{"formula": "hexagonal VSi2", "case": "(0001) facet, 6.3 Å film", "measured": "VSi2 (P6422): work function = 4.63 eV (photoemission in ultrahigh vacuum)", "xc": "PBEsol", "WF [eV]": 4.20}
{"formula": "monoclinic TiZrGe2Si2", "sg": "C2", "case": "(100) facet, 6.6 Å film", "xc": "PBEsol", "WF [eV]": 4.14}
{"formula": "In", "case": "(001) film, about 13 Å thick", "xc": "rSCAN", "WF [eV]": 4.11}
{"formula": "rhombohedral VGe2Sb", "sg": "R3m", "case": "(11-20) facet, 5.5 Å film", "xc": "PBE", "WF [eV]": 4.21}